Computed values

r²SCAN predicts that SnCu (P21/m, no. 11) has an E_form of 0.1 eV/atom. r²SCAN predicts that Cd3ZnTe3Se (R3m, no. 160) (remark: without LO-TO splitting) has a highest optical phonon frequency at Γ of 175 1/cm. GGA-PBEsol gives NaKO (Cmce, no. 64) an electron band mass of 0.36 m₀. SCAN0 predicts that HfSiO4 (I41/amd) (+3% biaxial strain in the (001) plane) has a computed minimum direct band gap of 8.182 eV. r²SCAN predicts that R-Nb2O5 (C2/m) has an a of 12.90 Å, a unit-cell edge length b of 3.824 Å, a unit-cell edge length c of 3.982 Å, a ρ_calc of 4.496 g cm⁻³, a lattice parameter β (conventional cell) of 90.70 ° and a longest O–neighbour distance in the first coordination sphere of 2.199 Å. In the lab, Nb2O5 (phase not stated) shows a density of 4.55 g/cm³. GGA-PBEsol predicts that AgNbZr2 (P4/mmm, no. 123) has a DOS within ~0.2 eV of EF of 1.011 states/eV per atom, an average Fermi velocity of 3.387 10⁵ m/s, a G_Hill of 35.49 GPa, an aggregate Young's modulus Y (VRH) of 96.93 GPa, a c11 of 154.5 GPa and a c12 of 126.0 GPa. GGA-PBEsol gives Ca2N2S (C2/c, no. 15) a volume per atom of 17 Å³ per atom. vdW-DF-cx predicts that Al2Ga4NSb5 (P3m1, no. 156) has an E_form of 0.0 eV/atom. r2SCAN0 gives AlGaIn2P4 (P-4m2, no. 115) a computed E_gap of 3.0 eV. Experiment gives Al0.25Ga0.25In0.5P (alloy, F-43m) a band gap of 2.25 eV (disordered alloy, at direct-indirect crossover composition). HSE gives Fe3RuGa12 (Amm2) a computed E_gap of 0.8 eV. GGA-PBEsol predicts that Zn4RbP2As (P4/mmm, no. 123) (remark: without LO-TO splitting) has a highest optical phonon frequency at Γ of 311 1/cm. GGA-PBEsol predicts that Ga2IrRu (Fm-3m, no. 225) (remark: doubtful) has an average Fermi velocity of 7.065 10⁵ m/s. PET-OMAD-S (machine-learned potential) predicts that CdO (P42/mnm, no. 136) (remark: without LO-TO splitting) has a highest optical phonon frequency at Γ of 475 1/cm. In experiments on CdO (rocksalt, Fm-3m), the highest zone-centre phonon is 262 cm⁻¹ (infrared measurements). GGA-PBEsol predicts that LiKTe (P-6m2, no. 187) has a compression modulus of 20 GPa. GGA-PBEsol gives Sn2InSb (R3m, no. 160) an E_form of 0.1 eV/atom. HSE gives chalcopyrite CuGaS2 (I-42d) (-3% uniaxial strain along [110]) a lowest zone-center optical phonon frequency (negative if imaginary) of 80.14 1/cm. r2SCAN+rVV10 predicts that Au2HfSr (P4/mmm, no. 123) has a DOS within ~0.2 eV of EF of 0.648 states/eV per atom. r²SCAN predicts that MoAuAl (I4mm) has a DOS within ~0.2 eV of EF of 0.463 states/eV per atom, an average Fermi velocity of 4.539 10⁵ m/s, a directionally averaged bare plasma frequency of 4.299 eV, a ħω_p,ab of 4.848 eV, a c-axis Drude plasma frequency of 2.902 eV and a direction-averaged ρλ of 13.70 10⁻¹⁶ Ω m². GAM predicts that SnAgCu (R-3m, no. 166) has an E_form of 0.2 eV/atom. HSE gives Cd2Zn3Se3Te2 (R3m) (+1% biaxial strain in the (11-20) plane) a volume per atom of 28 Å³ per atom. DFT-LDA gives AlCsTe2 (C2/c, no. 15) an E_form of -0.9 eV/atom. r²SCAN predicts that InAuI4 (I-4, no. 82) has an E_form of -0.6 eV/atom. GGA-PBEsol gives GaKSe2 (I4/mcm, no. 140) (with the lattice vectors of KGaPo2) (remark: without LO-TO splitting) a highest optical phonon frequency at Γ of 233 1/cm. PET-OMAD-S (machine-learned potential) gives Mo2VHf2 (R-3m, no. 166) (+3.6% axial strain in the [11-20] direction) a volume per atom of 17 Å³ per atom.